First-principles data

Experiment gives LiBr (rock salt, Fm-3m) a band gap of 7.6 eV (mostly low-temperature values). At the GW (G0W0 from PBEsol) level, wurtzite lithium bromide shows a calculated energy gap of 7.48 eV. At the DFT (PBE) level, Sc2AlBiO6 (R3, No. 146) (-1% (0001) biaxial strain) shows a calculated energy gap of 2.86 eV. According to DFT (r2SCAN), elpasolite cesium lithium lanthanum chloride has a cell volume per atom of 30.9 A^3/atom. At the PW91 level, HfAlC2 (R-3m, No. 166) shows a DOS near EF (about ±0.2 eV) of 0.527 states/eV per atom and a mean Fermi velocity ⟨vF⟩ of 4.585 10⁵ m/s. At the DFT (PBEsol) level, Cr2WHfN4 (P3m1, No. 156) (-1% (0001) biaxial strain) (remark: doubtful) shows a relative change in the (0001) interplanar spacing of 0.502 %. According to DFT (PBEsol), InY2AlN4 (P3m1, No. 156) has an a-axis length of 3.597 Å, a lattice parameter c of 10.98 Å, a theoretical density of 5.070 g/cm3, a nearest-neighbor distance averaged over all atoms of 2.084 Å, a min. In–1NN distance of 2.169 Å and a maximum distance from In to its first-shell neighbors of 2.175 Å. According to DFT (PBE), inverse spinel MgGa2O4 (Imma) (+2.25% uniaxial strain along [001], other dimensions held) (remark: doubtful: the differences between the cells may be largely numerical noise or rounding) has a reciprocal of the direction-averaged inverse hole effective mass of 1.524 m₀. Experimentally, MoN (P63mc) has a volume of 10.01 Å³/atom (diffraction). At the DFT (PBEsol) level, B1-MoN (Fm-3m) shows a cell volume per atom of 9.9 A^3/atom. According to MACE-MPA-0 (machine-learned potential), Pb3GeTeSe3 (Cm, No. 8) has an enthalpy of formation of -0.43 eV per atom. According to DFT (PBEsol), Ca2PbZrO6 (Fm-3m, No. 225) (at the lattice parameters of Sr2PbZrO6) has a minimum optical phonon frequency ω_min at the Γ point (imaginary modes negative) of -228.6 cm-1. According to rigid-ion Morse (force field), Mg4TiSiO8 (P3m1) has a shear modulus (VRH average) of 41.35 GPa, a Hill-averaged Young's modulus of 109.6 GPa, an elastic tensor component C11 of 134.9 GPa, an elastic tensor component C12 of 82.23 GPa, an elastic tensor component C13 of 61.43 GPa and an elastic tensor component C33 of 296.6 GPa. At the DFT-LDA level, a sheet of WVS2Te2 shows a net magnetic moment μ of 0.00 μB/atom. At the DFT (PBEsol) level, Co3Mn (Pm-3m, No. 221) shows a theoretical density of 9.488 g/cm3, a nearest-neighbor distance averaged over all atoms of 2.429 Å, an a-axis length of 3.436 Å and an average of the 12 shortest interatomic distances from the Co site of 2.429 Å. According to DFT (PBE), cesium thallium trichloride (Pm-3m, No. 221) has a DOS near EF (about ±0.2 eV) of 0.214 states/eV per atom. At the DFT (r2SCAN) level, PbSnAs2 (R3m, No. 160) (+1.6% (0001) biaxial strain) (remark: doubtful: the k-points may have missed a band edge, or a crossing of bands) shows a calculated lowest direct bandgap of 0.308 eV. According to rigid-ion Morse (force field), BaTiO3 (Pm) (+1.5% biaxial strain in the (001) plane) (remark: doubtful) has a strain energy Es of 3.570 meV atom⁻¹ and an average in-plane stress (tensile positive) of 2.925 GPa.